| Compound | Space group | Functional | Remark | Result | measured |
|---|---|---|---|---|---|
| CsFeO2 | Cc, no. 9 | r2SCAN+U | - | max. atomic moment 3.67 Bohr magnetons; saturation magnetization 0.00 T; ferromagnetic stabilization energy relative to the lowest competing magnetic order -344.6 meV per magnetic atom | CsFeO2 (Pbca): ordered moment = 3.9 μB (for Fe, neutron powder diffraction) |
| SrIrO3 | R-3c | r2SCAN | - | max. atomic moment 0.47 Bohr magnetons; saturation magnetization 0.19 T; absolute value of the spin polarization at EF 91 %; ferromagnetic stabilization energy relative to the lowest competing magnetic order 26.9 meV per magnetic atom | - |
| NaCrTc2O6 | R3 | r2SCAN+U | - | max. atomic moment 2.41 Bohr magnetons; saturation magnetization 0.32 T; ferromagnetic stabilization energy relative to the lowest competing magnetic order -138.8 meV per magnetic atom | - |
| YNpIr3In | P-3m1, no. 164 | r2SCAN | - | max. atomic moment 3.49 Bohr magnetons; saturation magnetization 0.00 T; absolute value of the spin polarization at EF 0.0 %; ferromagnetic stabilization energy relative to the lowest competing magnetic order -22.3 meV per magnetic atom | - |
| Na2UF6 | Immm, no. 71 | r2SCAN+U | - | max. atomic moment 1.67 Bohr magnetons; saturation magnetization 0.00 T; ferromagnetic stabilization energy relative to the lowest competing magnetic order -1 meV per magnetic atom | - |
| Cr3CAs | I4/mcm, no. 140 | r2SCAN | - | max. atomic moment 2.51 Bohr magnetons; saturation magnetization 0.01 T; absolute value of the spin polarization at EF 10 %; ferromagnetic stabilization energy relative to the lowest competing magnetic order -84 meV per magnetic atom | - |
| TlMn3O6 | Cmcm, no. 63 | r2SCAN | - | max. atomic moment 3.18 Bohr magnetons; saturation magnetization 0.00 T; ferromagnetic stabilization energy relative to the lowest competing magnetic order -39 meV per magnetic atom | - |
| Zr2Fe3Ni | R-3m, no. 166 | r2SCAN | - | max. atomic moment 2.47 Bohr magnetons; saturation magnetization 0.00 T; absolute value of the spin polarization at EF 0.0 %; ferromagnetic stabilization energy relative to the lowest competing magnetic order -57 meV per magnetic atom | - |
| Co2F5 | C2 | r2SCAN+U | the magnetic order is undecided | max. atomic moment 3.08 Bohr magnetons; saturation magnetization 0.54 T; ferromagnetic stabilization energy relative to the lowest competing magnetic order -28 meV per magnetic atom | - |
| CuNi2TeO6 | C2/m | r2SCAN | - | max. atomic moment 1.58 Bohr magnetons; saturation magnetization 0.00 T | - |
| CoGe | Pnma | r2SCAN | - | max. atomic moment 1.02 Bohr magnetons; saturation magnetization 0.00 T; ferromagnetic stabilization energy relative to the lowest competing magnetic order -55 meV per magnetic atom | - |
| V2(PO4)3 | C2, no. 5 | r2SCAN+U | the magnetic order is undecided | max. atomic moment 0.78 Bohr magnetons; saturation magnetization 0.05 T; ferromagnetic stabilization energy relative to the lowest competing magnetic order 1 meV per magnetic atom | - |
| Ni2Co2O5 | C2/m, no. 12 | r2SCAN+U | - | max. atomic moment 2.86 Bohr magnetons; saturation magnetization 0.00 T | - |
| Na2NiF4 | Cmmm, no. 65 | r2SCAN+rVV10 | the magnetic order is undecided | max. atomic moment 1.70 Bohr magnetons; saturation magnetization 0.25 T; ferromagnetic stabilization energy relative to the lowest competing magnetic order 0.0 meV per magnetic atom | - |
| NaNi3ScO5 | P2/m | r2SCAN | - | max. atomic moment 1.61 Bohr magnetons; saturation magnetization 0.00 T; ferromagnetic stabilization energy relative to the lowest competing magnetic order -98 meV per magnetic atom | - |
| V7O8 | C2/m, no. 12 | r2SCAN+U | - | max. atomic moment 2.09 Bohr magnetons; saturation magnetization 0.00 T; ferromagnetic stabilization energy relative to the lowest competing magnetic order -231.3 meV per magnetic atom | - |
| Sr3Fe3O8 | Cm, no. 8 | r2SCAN | - | max. atomic moment 3.63 Bohr magnetons; saturation magnetization 0.27 T; ferromagnetic stabilization energy relative to the lowest competing magnetic order -224 meV per magnetic atom | - |
| KCr3O4 | Pmmm, no. 47 | r2SCAN+U | - | max. atomic moment 2.86 Bohr magnetons; saturation magnetization 0.00 T; absolute value of the spin polarization at EF 0.0 %; ferromagnetic stabilization energy relative to the lowest competing magnetic order -96 meV per magnetic atom | - |
| MnCu | P4/nmm, no. 129 | r2SCAN+rVV10 | - | max. atomic moment 3.67 Bohr magnetons; saturation magnetization 0.00 T; absolute value of the spin polarization at EF 0.0 %; ferromagnetic stabilization energy relative to the lowest competing magnetic order -255 meV per magnetic atom | - |
| Zr2Cr3Si3H | P4/nmm | r2SCAN | - | max. atomic moment 2.60 Bohr magnetons; saturation magnetization 0.00 T; absolute value of the spin polarization at EF 0.0 %; ferromagnetic stabilization energy relative to the lowest competing magnetic order -315.9 meV per magnetic atom | - |
| LaBiNi2O6 | R3 | r2SCAN+U | - | max. atomic moment 1.66 Bohr magnetons; saturation magnetization 0.00 T; ferromagnetic stabilization energy relative to the lowest competing magnetic order -65.9 meV per magnetic atom | - |
| CsMnPO4 | Pna21 | r2SCAN+rVV10 | - | max. atomic moment 3.97 Bohr magnetons; saturation magnetization 0.00 T; ferromagnetic stabilization energy relative to the lowest competing magnetic order -6 meV per magnetic atom | - |
| CrAsS | Pmn21, no. 31 | r2SCAN | - | max. atomic moment 2.80 Bohr magnetons; saturation magnetization 0.65 T; ferromagnetic stabilization energy relative to the lowest competing magnetic order 9.6 meV per magnetic atom | - |
| CePt2Sn2 | P4/nmm | PBE | - | max. atomic moment 0.93 Bohr magnetons; saturation magnetization 0.00 T; absolute value of the spin polarization at EF 0.0 %; ferromagnetic stabilization energy relative to the lowest competing magnetic order -9 meV per magnetic atom | - |